DFT results

| Crystal | Symmetry | Theory | Atomic volume [A^3/atom] | experiment |
|---|---|---|---|---|
| CrCuKCl6 | C2 | r²SCAN+U+rVV10 | 25.2 | - |
| CuPdBa3 | P21/m | r²SCAN | 36.4 | - |
| GaCuNaF6 | P-31c | r²SCAN | 12.5 | - |
| In5Ir6Mn | Cmmm | r²SCAN | 16.3 | - |
| Sm3Si2O8Cl | Pnma | r²SCAN | 14.2 | volume = 14.14 Å³/atom (diffraction) |
| PtLa6Te5 | C2/m | r²SCAN+rVV10 | 33.0 | - |
| InCaRb2Br5 | Cmc21 | r²SCAN+rVV10 | 36.7 | - |
| CsScF4 | Pmmn | r²SCAN | 17.8 | - |
| MnCeBr6 | P-31m | r²SCAN+U+rVV10 | 32.8 | - |
| CsPaAs2O8 | P-3m1 | r²SCAN | 20.7 | - |
| SnIr6Sc5 | Immm | r²SCAN | 16.6 | - |
| NiHI3 | P-1 | r²SCAN+U+rVV10 | 28.2 | - |
| MoAgRb2Br6 | R-3m | r²SCAN+U+rVV10 | 31.5 | - |
| BeCs2I5 | Cm | r²SCAN+rVV10 | 45.9 | - |
| FeLi6O4 | P42/nmc | r²SCAN+U | 9.0 | - |
| RuTm2B6 | Pbam | r²SCAN | 10.3 | - |
| NpUSr2N6 | C2/m | r²SCAN | 15.0 | - |
| SnTlEuNa | F-43m | r²SCAN | 28.6 | - |
| CrRh2O6 | P-31m | r²SCAN | 9.9 | - |
| YSiSe3 | P21/c | r²SCAN | 24.5 | - |
| Sn5Ru3La2 | Ibam | r²SCAN | 22.5 | - |
| NpMnRbBr6 | P-31c | r²SCAN+U | 38.5 | - |
| NpCu2K2S4 | C2/m | r²SCAN | 22.3 | - |
| Na5KSe3 | Cmcm | r²SCAN+rVV10 | 26.6 | - |
| Al5PtNi4 | P4/mmm | r²SCAN | 12.3 | - |
| C14H10Br2Cu2N4 | C2/c | r²SCAN+rVV10 | 11.8 | - |
| Ti3NbFe | C2/m | r²SCAN | 16.0 | - |
| half-Heusler PdTiSb | - | r²SCAN | 20.1 | - |
| Hf2Zr2C3O | R-3m | r²SCAN | 12.6 | - |
| In5TiSc4 | P4/mmm | r²SCAN | 21.6 | - |
| ordered TlHg0.5Zn0.5Cl3 | C2/m | r²SCAN+rVV10 | 25.8 | - |
| CsAlSe2O8 | C2/m | r²SCAN | 16.0 | - |